- LiNbO3-type ZnTiO3 (R3c), +1.5% biaxial strain in the (0001) plane: HSE06 hybrid DFT calculated minimum direct energy gap 4.650 eV [observed: unstrained ZnTiO3 (R-3): band gap 3.1 eV]
- Sr2Sc2O5 (C2/m): HSE06 hybrid DFT calculated minimum direct energy gap 5.255 eV
- HgPbF6 (R-3): HSE06 hybrid DFT calculated minimum direct energy gap 2.956 eV
- GaAl2N3 (P-3m1), at a pressure of 4 GPa: HSE06 hybrid DFT calculated minimum direct energy gap 5.708 eV [observed: GaAl2N3 (alloy, P63mc): band gap 4.87 eV (film, optical transmittance and reflectance)]
- PbCd3S4 (Cm), at the lattice parameters of PbCd3Se4: WC calculated minimum direct energy gap 1.320 eV
- ZrFeRhGa (F-43m), under biaxial strain of +1.5% in the (001) plane: HSEsol (remark: doubtful) calculated minimum direct energy gap 0.645 eV
- CdGaSbTe (R3m): HSE06 hybrid DFT calculated minimum direct energy gap 0.723 eV
- LaSeO3F (P21/m): HSE06 hybrid DFT calculated minimum direct energy gap 5.934 eV
- Al6P3AsSb2 (P3m1): HSE06 hybrid DFT calculated minimum direct energy gap 0.790 eV
- Mg3ZnO4 (P4/nmm), under biaxial strain of -0.75% in the (001) plane: HSE06 hybrid DFT calculated minimum direct energy gap 5.375 eV
- Cu2CrS4 (P-42m), -1% biaxial strain in the (001) plane: SCAN0 calculated minimum direct energy gap 2.122 eV
- TaNbAs4 (Cm): HISS+SOC (remark: doubtful: the gap is so narrow that the bands may be crossed or inverted) calculated minimum direct energy gap 0.379 eV